Calculated properties

formula & symmetry & system & expt. & theory & remark & result \\
\hline
Ca7Be & P-6m2 & - & - & r2SCAN & - & density of states within about 0.4 eV of the Fermi energy 1.119 states/eV per atom \\
InPt₃ & Cmmm & - & - & r2SCAN & - & electrical resistivity at 300 K 12.4 μΩ cm \\
cubic calcium hexafluorozirconate & Fm3̄m & - & highest zone-centre phonon = 637 cm⁻¹ (powder, 295 K, micro-Raman) & r2SCAN & without LO-TO splitting & highest phonon wavenumber at q = 0 (without LO–TO splitting) 629 cm-1 \\
aluminum vanadate & F4̄3m & biaxial ε∥ = -2%, (001) plane & - & LDA & - & theoretical band gap Eg 3.32 eV \\
Ba4Te3Se & Pm-3m & on the lattice of Ba4PoTe3 & - & r2SCAN+D3(BJ) & - & low-frequency dielectric constant 16.4 \\
In₄AuPd₂ & C2/m & [010]–[001] shear strain: +4.5% & - & PBEsol & doubtful: the k-mesh, or the interpolation on it, may be too coarse & lowest optical phonon frequency at Γ (imaginary shown as negative) 61.85 cm-1 \\
ZnPt₃Ca₂ & R3̄m & - & - & r2SCAN & - & volume per atom 18.4 Å^3/atom \\
MoTa₄ & C2/m & - & - & PET-OMAD-S (machine-learned potential) & - & volume per atom 17.1 Å^3/atom \\
HfZrNb2Ge2 & I4mm & - & - & r2SCAN & - & ΔHf -0.74 eV/atom \\
ZnMg₃S₄ & P4/mmm & - & - & HSE06@PBE & - & theoretical smallest direct gap 2.627 eV \\
InYO2 & R-3m & - & - & HSE06 & - & bulk elastic modulus 112 GPa \\
Cu₂CsCl₂I & P2₁/m & - & - & MACE-MPA-0 (machine-learned potential) & - & volume per atom 31.4 Å^3/atom \\